According to r2SCAN, H2O3Te (P1) (at a pressure of 5 GPa) has a calculated E_g^dir of 4.050 eV.
According to TPSS, palladium diarsenide (PdAs2) (C2/c) has a calculated E_g^dir of 0.504 eV.
According to r2SCAN, GaScN2 (Cm) has a calculated E_g^dir of 3.218 eV.
At the mBJ level, Ge6Se7Sn2Te (Pm) (+3% (001) biaxial strain) shows a calculated E_g^dir of 0.346 eV.
At the PBE level, PbSSnTe (Pmm2) (+3% (001) biaxial strain) shows a calculated E_g^dir of 0.180 eV.
At the revTPSS level, cubic BaF2 (Fm-3m) shows a calculated E_g^dir of 7.157 eV. In experiments on it, the smallest direct gap is 11.0 eV (far-UV reflectance).
According to GW (G0W0@PBE), ZnWO4 (P2/c) has a calculated E_g^dir of 4.345 eV.
At the HSE06 level, a two-dimensional crystal of BiInSeTe2 shows a calculated E_g^dir of 1.403 eV.
At the mBJ level, InAlSe3 (R-3c) (at 4 GPa) shows a calculated E_g^dir of 0.779 eV.
At the HSE06@PBE level, Al2PAs (R3m) (+0.5% biaxial strain in the (0001) plane) shows a calculated E_g^dir of 2.941 eV.
According to HSE06, GeSi8Sn (R3m) has a calculated E_g^dir of 0.994 eV.
According to PBE, Mg3O4Zn (P4/mmm) (uniaxially strained by -1.2% along [001]) has a calculated E_g^dir of 3.360 eV.
According to LDA, GeO4Si (C2) (+1.5% equibiaxial strain in (001), other strain components zero) has a calculated E_g^dir of 3.751 eV.
At the HSEsol level, AlAs4Ga3 (P3m1) (uniaxially strained by -1.5% along [0001]) shows a calculated E_g^dir of 1.339 eV. Experiment gives Ga0.75Al0.25As (alloy, F-43m) a band gap of 1.81 eV (film, 300 K, direct, reflectivity).
At the GLLB-SC level, K4AgAuSbAs (Cm) shows a calculated E_g^dir of 2.559 eV.
According to GLLB-SC, B1 cesium iodide has a calculated E_g^dir of 7.542 eV. When CsI (Pm-3m) is measured, the band gap is 6.2 eV.